compound, space group, system, theory, remark, result, experimental value
ordered InP0.5As0.5, R3m, +1.2% biaxial strain in the (0001) plane, r2SCAN+rVV10, doubtful: it includes the strain energy of another functional's geometry, energy relative to the unstrained cell 10.52 meV/atom, -
TaNbAsP, Pc, +1.6% biaxial strain in the (010) plane, PBE, -, lattice constant a 4.892 Å; lattice constant b 4.792 Å; lattice constant c 6.366 Å; density 9.155 g/cm³; mean distance to the nearest neighbour 2.573 Å; shortest distance from Ta to its first shell of neighbours 2.583 Å, -
Ge11Si, P3m1, -, MACE-MPA-0 (machine-learned potential), -, lowest optical phonon at the zone centre (negative if imaginary) 42.59 cm⁻¹, -
Ge2N2O, Cmc2_1, +1% biaxial strain in the (001) plane, PBE, -, volume 14.6 Å³/atom, unstrained Ge2N2O (Cmc21): volume = 13.68 Å³/atom (diffraction)
TiSiC2, R3m, -, PBE, -, volume 12.6 Å³/atom, -
TaW4Mo3 intermetallic, Cmmm, -1% uniaxial strain along [010], PBEsol, -, volume 15.7 Å³/atom, -
Ga2AlBN4, Cm, -, PET-MAD-S 1.6 (machine-learned potential), without LO-TO splitting, top optical phonon 833 cm-1, -
zinc antimonide (ZnSb4), P2_1/c, on the lattice of CdSb4, PBE, -, mean distance to the nearest neighbour 2.805 Å; mean distance from the Zn site to its 6 nearest neighbours 3.109 Å, -